Computed values

sudovikovite (platinum diselenide) was studied in RPA@r2SCAN, where its ΔH_f equals -0.41 eV/atom.
Within PET-OMAD-S (machine-learned potential), La2Pt2CuAuZn4 (space group P21/m) (2 + 2 superlattice) (remark: doubtful: it relaxed to a cell whose proportions differ from the given one's by over 8%) is found to have a bulk modulus of 91 GPa.
Within PBEsol, AuCuInZr3 (space group P4/mmm, No. 123) (superlattice period 1 + 1) is found to have a ΔH_f of -0.36 eV/atom.
Within r2SCAN, Ca2ZnCdP2 (space group P2/m) (2 + 2 superlattice) is found to have a ΔH_f of -0.84 eV/atom.
Within HSE06, AlGaSSeTe (space group Cc, No. 9) (superlattice period 1 + 1) is found to have a ΔH_f of -0.77 eV/atom.
LiLuPdSi (space group F-43m, No. 216) was studied in PBEsol, where its hole conductivity effective mass (directional harmonic mean) equals 0.257 m₀, its G_VRH equals 50.18 GPa, its Hill-averaged Young's modulus equals 130.8 GPa, its elastic modulus C11 equals 152.5 GPa, its elastic modulus C12 equals 89.51 GPa and its elastic modulus C44 equals 68.54 GPa.
Within mTASK, Bi2NbO8Ta (space group P2, No. 3) (superlattice period 1 + 1) (remark: doubtful) is found to have an electron effective mass m* of 1.55 m₀.
Within SCAN, CoFeNi2 (space group Pmm2, No. 25) is found to have a near-Fermi-level density of states (DOS, window half-width ≈ 0.4 eV) of 0.584 states/eV per atom, a spin polarisation of the electronic states near the Fermi level of -52.66 % and a largest atomic spin magnetic moment of 3.037 μB.
Within PET-OMat-S (machine-learned potential), Ir4GaSn2Pb (space group P-6m2) (1 + 1 superlattice) is found to have a ΔH_f of -0.07 eV/atom.
Within MACE-MPA-0 (machine-learned potential), Au2Bi2CeLaSb2 (space group Pmm2, No. 25) (superlattice period 1 + 1) is found to have a cell volume per atom of 26.9 A^3/atom.
Within SevenNet-0 (machine-learned potential), Hf4CuZnGa2 (space group R-3m) is found to have a ΔH_f of -0.35 eV/atom.
Within PBEsol, GeIrPdSiTi2 (space group Pm, No. 6) (superlattice period 1 + 1) is found to have a ΔH_f of -0.86 eV/atom.
Within vdW-DF-cx, BaCu2In2Mg4Sr (space group P4mm, No. 99) (superlattice period 2 + 2) (remark: doubtful: it includes the strain energy of another functional's geometry) is found to have a ΔH_f of -0.18 eV/atom.
Al2CoSc4Zn (space group R-3m, No. 166) was studied in SevenNet-0 (machine-learned potential), where its ΔH_f equals -0.42 eV/atom.
Within WC, RuO2 (ruthenium dioxide) (space group P42/mnm, No. 136) is found to have a near-Fermi-level density of states (DOS, window half-width ≈ 0.4 eV) of 0.693 states/eV per atom.
AgIn2SnSr (space group I4mm, No. 107) was studied in PET-OMat-S (machine-learned potential), where its G_VRH equals 17.96 GPa, its Hill-averaged Young's modulus equals 46.90 GPa, its elastic modulus C11 equals 57.84 GPa, its elastic modulus C12 equals 30.18 GPa, its elastic modulus C13 equals 29.23 GPa and its elastic modulus C33 equals 70.34 GPa.
Within HSE06+D3(BJ), S5Se2Sn4Te (space group P3m1, No. 156) is found to have a calculated energy gap of 0.00 eV.
Within MS-PBEl, BaNi6Sr (space group R-3m, No. 166) (superlattice period 2 + 2) is found to have a net spin moment of 0.14 μB/atom.
Within PBEsol, inverse Heusler CoFe2Si is found to have a net spin moment of 1.22 μB/atom. Experimentally, it has a saturation moment per atom of 1.22 μB (polycrystal, 5 K, SQUID magnetometry at 5 T).
MoRh2Ta (space group P4/mmm, No. 123) (superlattice period 1 + 1) was studied in MS2, where its calculated energy gap equals 0.00 eV.
Within MACE-MPA-0 (machine-learned potential), CuSbTe2 (copper antimony ditelluride) (space group R-3m, No. 166) is found to have a cell volume per atom of 36.9 A^3/atom.
AuIn3Pt (space group P2/m, No. 10) (superlattice period 1 + 1) was studied in PBEsol, where its near-Fermi-level density of states (DOS, window half-width ≈ 0.4 eV) equals 0.311 states/eV per atom.
Within PBEsol, Cr2Ga (space group I4/mmm) is found to have a cell volume per atom of 12.1 A^3/atom.
GeMn2Pd4Si (space group Amm2, No. 38) (superlattice period 1 + 1) was studied in MACE-MPA-0 (machine-learned potential), where its cell volume per atom equals 15.0 A^3/atom.